When Rb₇Hf₂Re₃O₁₂(BO₃)₄ (P3) is calculated with r2SCAN, the volume is 17.0 Å³/atom.
When Tl3MoF6 (P21/c) is calculated with r²SCAN+U, the volume is 19.4 Å³/atom.
When Bi2Ti2O7 (P21) is calculated with r²SCANh, the volume is 12.7 Å³/atom.
We ran r2SCAN on CuZn₃C₂ (P3m1) and found that its volume is 13.1 Å³/atom.
We ran PBEsol on lithium molybdate (Fd-3m) and found that its volume is 10.6 Å³/atom. Experimentally, Li2MoO4 (R-3) has a volume of 13.49 Å³/atom (150 K, diffraction).
We ran r2SCAN on ScAsS (P-3m1) and found that its volume is 22.7 Å³/atom.
When copper antimony ditelluride (P3m1) is calculated with r2SCAN, the volume is 28.5 Å³/atom.
When strontium tellurite (P2₁/c) is calculated with r²SCANh, the volume is 17.0 Å³/atom. Measurements on SrTeO3 (C2) find a volume of 17.89 Å³/atom (295 K, diffraction).
We ran r2SCAN on K₂NaAu₂ (P4₂/mnm) and found that its volume is 30.8 Å³/atom.
When LaVO2F (Pnma) is calculated with r²SCAN+U, the volume is 13.3 Å³/atom.
When SmYbHf2Si8C3N11 (P1) is calculated with r2SCAN, the volume is 11.3 Å³/atom.
We ran r2SCAN on CaZnO₂ (R-3m) and found that its volume is 15.9 Å³/atom.
When W₄Al₃B₄ (P4₂/nmc) is calculated with r²SCAN+rVV10, the volume is 11.3 Å³/atom.
When silicon telluride (R-3m) is calculated with r²SCAN+D4, the volume is 26.3 Å³/atom.
We ran r2SCAN on Nb₃Tc₄Ga₂ (I4/mmm) and found that its volume is 15.4 Å³/atom.
We ran r2SCAN on SrCaVMoO6 (C2/c) and found that its volume is 11.7 Å³/atom.
We ran r²SCAN+U on GaCrVO4Cl (C2/m) and found that its volume is 12.9 Å³/atom.
When Tm₂BeB₃C₂ (Amm2) is calculated with r2SCAN, the volume is 10.7 Å³/atom.
When ScTi₆C₃ (R-3m) is calculated with r2SCAN, the volume is 14.2 Å³/atom.
When NbSI₂ (C2) is calculated with r²SCAN+D4, the volume is 32.2 Å³/atom.
We ran r2SCAN on NdYO3 (Pnma) and found that its volume is 14.9 Å³/atom.
We ran r2SCAN on NaBa₂Nb₄O₁₂ (P4/mmm) and found that its volume is 13.6 Å³/atom.
When K₂Cu₃S₂Br (R-3m) is calculated with r²SCAN+rVV10, the volume is 25.7 Å³/atom.
When CsHf₄Zr₆As₈Te₄ (P2/m) is calculated with r2SCAN, the volume is 25.2 Å³/atom.